{"compound": "alpha-tungsten monoboride", "space_group": "I41/amd", "system": "+1.5% uniaxial strain along [100]", "method": "r2SCAN", "reflectance R at λ = 589 nm [%]": 62.92, "RI at 589 nm": 3.716, "extinction coefficient k at 589 nm": 4.225, "RI at 193 nm": 2.395, "extinction coefficient k at 193 nm": 2.587}
{"compound": "MnBAsO", "space_group": "Pmc21", "method": "PBEsol+U", "max. atomic spin moment m_s [μB]": 4.203}
{"compound": "LiVTe2", "space_group": "P63/mmc", "method": "MN12-SX", "remark": "doubtful: the gap is so narrow that the bands may be crossed or inverted", "theoretical band gap E_g [eV]": 0.1}
{"compound": "K2AgAuSe2", "space_group": "C2/m", "method": "DSH", "theoretical lowest direct bandgap [eV]": 3.823}
{"compound": "CrCl6", "space_group": "P-31m", "system": "on the lattice of MoCl6", "method": "LDA", "max. atomic spin moment m_s [μB]": 0.774}
{"compound": "MgBe3S3Se", "space_group": "Pmm2", "method": "mBEEF", "enthalpy of formation [eV per atom]": -1.2}
{"compound": "AuSbAs", "space_group": "P213", "method": "PBEsol", "volume [Å³ per atom]": 22}
{"compound": "TiSnTaS6", "space_group": "R3", "system": "+0.8% biaxial strain in the (0001) plane", "method": "r²SCAN+D3(BJ)", "lattice constant a [Å]": 6.239, "unit cell dimension c [Å]": 17.18, "D_calc [g cm⁻³]": 4.645, "mean nearest-neighbour distance [Å]": 2.428, "minimum first-shell coordination distance d_min of S [Å]": 2.406, "maximum first-shell bond length around sulfur [Å]": 2.617}
{"compound": "TaAg2Al2Ge", "space_group": "I4/mmm", "method": "PBEsol", "lowest optical phonon frequency at Γ (imaginary shown as negative) [cm^-1]": -43.71}
{"compound": "Ni2AgSn2", "space_group": "P3m1", "method": "r2SCAN", "volume [Å³ per atom]": 17}
{"compound": "C49 hafnium digermanide", "method": "LAK", "DOS within ~0.2 eV of E_F [states/eV per atom]": 0.269}
{"compound": "orthorhombic barium disilicide", "method": "HSE06", "theoretical lowest direct bandgap [eV]": 1.470, "observed": "BaSi2 (Pnma): smallest direct gap = 1.39 eV (film, 500 nm, 295 K, direct absorption edge from photocurrent spectrum)"}